DFT results

Compound	Space group	System	Method	Remark	Theoretical bandgap energy [eV]	experiment
InScN2	R-3m	(0001) in-plane biaxial strain of +0.75%	WC	-	1.9	-
W2CoB2	Immm	-0.5% uniaxial strain along [100]	DFT (PBEsol)	-	0.0	-
Cd2SSe	P-4m2	-	GW (G0W0@PBEsol)	-	1.2	-
NbTeF2	P4/mmm	+3.6% biaxial strain parallel to (001), zero out-of-plane strain	r2SCAN meta-GGA	-	0.0	-
HgCdSSe	R3m	+1.6% strain applied along the [0001] axis	HSEsol	-	0.6	-
SnHf	Pnma	-	WC	-	0.0	-
spinel Ti2MgO4	-	(001) in-plane biaxial strain of -0.8%	GFN1-xTB (tight binding)	-	0.0	-
cubic HfO2	-	-	mBJ	-	5.8	HfO2 (phase not stated): band gap 5.9 eV
HgCdTe2	P3m1	-	DFT-LDA	doubtful: so small a gap may close between the k-points	0.0	-
MgFBr	P6_3/mmc	+2.4% strain applied along the [1-100] axis	optB88-vdW	-	3.5	-
chalcopyrite GaCuTe2	-	-	DFT (PBEsol)	-	0.3	band gap 1.23 eV (chalcopyrite)
CuAgCl2	R-3m	-	DFT (PBE)	-	0.2	-
NaH6TeO6F	R3	-	DFT (PBE)	-	3.6	-
Al5In2BN8	P3m1	-	optB88-vdW	-	1.1	-
Al2O3	R-3	-	PBE0@PBE	-	8.2	Al2O3 (α, R-3c): band gap 8.7 eV (single crystal)
HfSn2GeSi2N8	Cm	-	DFT (PBE)	-	1.2	-
SnGeSi	Pmm2	-0.75% strain applied along the [001] axis	r2SCAN meta-GGA	-	0.0	-
ZnCd2MgSe4	Pm	-	DFT (PBEsol)	-	1.0	-
Nb2ZrHf3N6	P-3m1	-	DFT (PBEsol)	-	0.0	-
rock-salt CsBr	-	-	PW91	-	4.5	CsBr (Pm-3m): band gap 7.3 eV
Mg4SeTe3	P-4m2	(100) in-plane biaxial strain of -0.75%	DFT (PBEsol)	-	2.1	-
Ga2PAs	Cmm2	uniaxially strained by -3% along [100], zero transverse strain	DFT (PBE)	-	1.1	unstrained Ga2PAs (alloy, F-43m): band gap 2.0 eV (300 K)
orthorhombic CaCl2	Pnnm	-	GW (G0W0@PBE)	-	8.6	band gap 10.5 eV (single crystal, XPS and quantum yield)
Co2GeSi	P21	-	LDA (VWN)	-	0.0	-
Zn2Ta	Fd-3m	-	LDA (VWN)	-	0.0	-
WSSe	R3m	-	DFT-LDA	-	0.8	WSSe (R3m): optical gap 1.84 eV (film, 1 layer, photoluminescence band centre)
KCsCl2	Cmcm	constrained to the CsAgCl2 lattice	PBE0@PBE	-	6.9	-
PbBiO2Cl	Cmcm	-2% biaxial strain in the (100) plane	DFT (PBEsol)	-	1.8	PbBiO2Cl (Cmcm): optical gap 2.45 eV (at an unstated temperature, by diffuse reflectance, on a powder)
InCaNH2	P-6m2	-	HSE06 hybrid DFT	-	1.5	-
Al5GaN6	P3m1	-	TPSS	-	3.4	-
Sn3TiO8	Cmmm	-	DFT-LDA	-	1.7	-
Ga	I-43d	-3% strain applied along the [110] axis	DFT (PBE)	-	0.0	unstrained Ga (phase not stated): band gap 0 eV (a metal, no gap)